DFT results

Calculations on Sr2BeAs2 (Cmc21) with r2SCAN+SOC yield a V/N of 26.7 Å³ per atom.
Calculations on Sc2SeTe (P63/mmc, No. 194) with SCAN yield a V/N of 22.5 Å³ per atom.
With LDA, we obtain for AsHSrZn (P3m1, No. 156) a V/N of 17.3 Å³ per atom.
Calculations on barium copper oxide (BaCu2O2) (I41/amd, No. 141) (under 9 GPa pressure) with TM yield a V/N of 14.6 Å³ per atom. Measurements on BaCu2O2 (I41/amd) at ambient pressure find a volume of 16.48 Å³/atom (diffraction).
With r2SCAN+rVV10, we obtain for Cr3Si (Pm-3n) (-3% biaxial strain in the (111) plane) a V/N of 10.7 Å³ per atom. Experimentally, unstrained Cr3Si (Pm-3n) has a volume of 11.81 Å³/atom (diffraction).
Calculations on ZnAg2TiS4 (I-4) with PBEsol yield a V/N of 21.0 Å³ per atom.
With WC, we obtain for intermetallic TaRu5 (P-62m, No. 189) a V/N of 14.1 Å³ per atom.
Calculations on Cd3Mg2STe4 (R3m) with HSE06 yield a V/N of 32.5 Å³ per atom.
With SevenNet-0 (machine-learned potential), we obtain for intermetallic WMoSn (I4/mmm, No. 139) (under 1.5 GPa pressure) (remark: doubtful: it relaxed to a cell whose proportions differ from the given one's by over 8%) a V/N of 19.8 Å³ per atom.
With PBEsol, we obtain for intermetallic Ti2MoPd (P4/mmm, No. 123) a V/N of 15.3 Å³ per atom.
With SevenNet-0 (machine-learned potential), we obtain for SSe2Sn4Te (P2/m, No. 10) a V/N of 28.5 Å³ per atom.
With PBEsol, we obtain for Al2NP (R3m, No. 160) a V/N of 14.9 Å³ per atom.
With optB88-vdW, we obtain for intermetallic Ir2Cu (I4/mmm, No. 139) a V/N of 13.9 Å³ per atom.
With r²SCAN, we obtain for indium copper oxide (In2CuO4) (I4/mmm, No. 139) a V/N of 11.4 Å³ per atom.
Calculations on Al2As2In3P3 (R3m, No. 160) (under 1.5 GPa pressure) with PET-OMat-S (machine-learned potential) yield a V/N of 24.7 Å³ per atom.
With PBEsol, we obtain for HfZr2TiO8 (I-42m) a V/N of 10.9 Å³ per atom.
Calculations on O4SiZn2 (Fd-3m, No. 227) with HSE06 yield a V/N of 9.7 Å³ per atom. Measurements on O4SiZn2 (R-3) find a volume of 12.42 Å³/atom (diffraction).
With PET-OMat-S (machine-learned potential), we obtain for TiRu4Zn2Ge (P4/mmm) a V/N of 13.9 Å³ per atom.
Calculations on In6Sb3SeTe2 (C2/m, No. 12) with HSE06 yield a V/N of 28.0 Å³ per atom.
With r²SCAN, we obtain for Gd2O3 (R-3c) a V/N of 15.3 Å³ per atom. Experiment gives Gd2O3 (Ia-3) a volume of 15.70 Å³/atom (diffraction).
With optPBE-vdW, we obtain for AsBa2NSr (P4/mmm, No. 123) a V/N of 30.4 Å³ per atom.
With SOGGA, we obtain for Al2As2InN (Imm2, No. 44) (-2.25% (100) biaxial strain) a V/N of 18.9 Å³ per atom.
With PBEsol, we obtain for AgIn3 (P4/mmm) a V/N of 22.5 Å³ per atom.
With r²SCAN, we obtain for potassium lutetium niobium oxide (K3LuNb2O8) (P-3m1, No. 164) a V/N of 17.1 Å³ per atom.